Computed values

Cs2TlGaCl6 [Fm-3m] was studied in evGW0@r2SCAN, where its calculated E_gap equals 4.86 eV.

LaBi2O4Br [P4/mmm] (-1.6% uniaxial strain along [100]) was studied in DFT (LDA), where its calculated E_gap equals 1.06 eV.

As measured, InGa3N4 (alloy, P63mc) has a band gap of 2.55 eV (film, 105 nm, 295 K, optical transmission). Within HSEsol, InGa3N4 [Pmm2] (at 16 GPa) is found to have a calculated E_gap of 2.42 eV.

Sn7Si [R3m] (+0.75% biaxial strain in the (11-20) plane) was studied in hybrid DFT (HSE06), where its calculated E_gap equals 0.00 eV.

Be2CdZn2S5 [R3m] (+2% biaxial strain in the (11-20) plane) was studied in hybrid DFT (HSE06), where its calculated E_gap equals 2.95 eV.

Mg2SSe [R-3m] (at 10 GPa) was studied in hybrid DFT (HSE06), where its calculated E_gap equals 3.08 eV.

Within DD-r2SCANH, PbSr3S4 [P4/mmm] is found to have a calculated E_gap of 2.42 eV.

Within hybrid DFT (HSE06), Ba3CoO6 [C2/m] (remark: doubtful) is found to have a calculated E_gap of 0.31 eV.